Computed values

compound, symmetry, system, method, result, experiment
magnesium oxide (MgO), P63mc, -, DFT-LDA, mean atomic volume 12 Å³/atom, MgO (Fm-3m): volume = 9.34 Å³/atom (diffraction)
FePt, R-3m, -, DFT (PBE), magnetic moment 1.6 μB/atom, FePt (P4/mmm): saturation moment per atom = 1.7 μB (magnetization)
MoS4W, P-3m1, -, GLLB-SC, calculated energy gap 1.4 eV, "MoS4W (alloy, P63/mmc): band gap = 1.4 eV (photoluminescence at ambient conditions)"
CdHfMoO6, P312, -, LAK, calculated energy gap 2.6 eV, -
anti-K2NiF4-type OP2Sr4, -, -, HSE06@PBE, calculated Eg^dir 2.123 eV, -
mercury chromium sulfide (HgCr2S4), Fd-3m, +1% [001] uniaxial strain, DFT (PBEsol), mean atomic volume 19 Å³/atom, -
BiCa2O6Ta, Pmm2, -, r2SCAN+rVV10, calculated Eg^dir 2.295 eV, -
GaAl2N3, Cm, -2.4% uniaxial strain along [100], DFT (PBE), electron effective mass m* 0.27 m_e, -